Simulation summary

crystal; space group; case; measured; theory; remark; highest phonon wavenumber at q = 0 (without LO–TO splitting) [cm^-1]
triclinic Mg6SO3Se2; P1, triclinic; at a pressure of 6 GPa; -; GGA-PBEsol; without LO-TO splitting; 623
trigonal FrRbAg2Te2; P-3m1, trigonal; at a pressure of 4.5 GPa; -; PET-MAD-S 1.6+D3(BJ) (machine-learned potential); without LO-TO splitting; 161
CoSn2; I4/mcm; +1.5% uniaxial strain along [110]; -; GGA-PBEsol; without LO-TO splitting; 229
rhombohedral CaMgPCl; R-3m, rhombohedral; -; -; PET-OMAD-S+D3(BJ) (machine-learned potential); without LO-TO splitting; 347
SrCuBi; P63/mmc; -; -; GGA-PBEsol; without LO-TO splitting; 163
cubic V6CuNi; Pm-3, cubic; -; -; PET-OMat-S (machine-learned potential); without LO-TO splitting; 334
L12 VNi3; -; -; -; SevenNet-l3i5 (machine-learned potential); without LO-TO splitting; 275
cubic BP; -; uniaxially strained by -1.6% along [001]; unstrained BP (zinc blende, F-43m): highest zone-centre phonon 794 cm⁻¹ (300 K, Raman scattering); r²SCAN; without LO-TO splitting; 828
monoclinic La3BiSe3; C2/m, monoclinic; -; -; GGA-PBEsol; without LO-TO splitting; 205
cubic ZnCo2Ga; Fm-3m, cubic; -; -; PET-OMat-S (machine-learned potential); without LO-TO splitting; 248
rhombohedral ordered Ga0.8Al0.2As0.6Sb0.4; R3m, rhombohedral; -; -; r²SCAN; without LO-TO splitting; 363
zinc-blende BeS; -; +1% biaxial strain parallel to (110); -; r²SCAN; without LO-TO splitting; 558